Sr₂CaSnTe₃Se (Pm) was studied in PBEsol, where its formation energy from the elements equals -1.4 eV atom⁻¹.

Within rVV10, SnTiSe2Te2 (P2/m) is found to have a formation energy from the elements of -0.5 eV atom⁻¹.

Within HSE06, the Ba-Ag-Au-Ga compound BaAgAu₂Ga (I4̄m2) is found to have a formation energy from the elements of -0.4 eV atom⁻¹.

Within MACE-MPA-0+D3(BJ) (machine-learned potential), the rubidium lithium antimonide Rb₂LiSb (F4̄3m) is found to have a formation energy from the elements of -0.3 eV atom⁻¹.

the Ti-Cu compound Ti₂Cu₃ (C2/m) was studied in WC (remark: doubtful: it includes the strain energy of another functional's geometry), where its formation energy from the elements equals 0.0 eV atom⁻¹. Measurements on Ti2Cu3 (P4/nmm) find a formation enthalpy of -46.8 kJ/mol (calorimetry).

Within HSE06, Cu₂CdSnSSe₃ (Cm) is found to have a formation energy from the elements of -0.5 eV atom⁻¹.

Within r2SCAN+rVV10, Ga₅NAs₄ (R3m) is found to have a formation energy from the elements of -0.3 eV atom⁻¹.

Within RPA@r2SCAN, the strontium copper selenide SrCu₂Se₂ (P3̄m1) is found to have a formation energy from the elements of -1.0 eV atom⁻¹.

the gallium aluminum nitride Ga₂Al₃N₅ (Imm2) was studied in LDA, where its formation energy from the elements equals -1.3 eV atom⁻¹.

Within vdW-DF-C09, WMoO4 (R3m) is found to have a formation energy from the elements of -2.2 eV atom⁻¹.

the lanthanum palladium silicide LaPdSi (P6̄m2) was studied in LAK, where its formation energy from the elements equals -0.9 eV atom⁻¹.

Within r2SCAN+SOC, the Mg-Au-Ag compound Mg₄AuAg₂ (R3̄m) is found to have a formation energy from the elements of -0.3 eV atom⁻¹.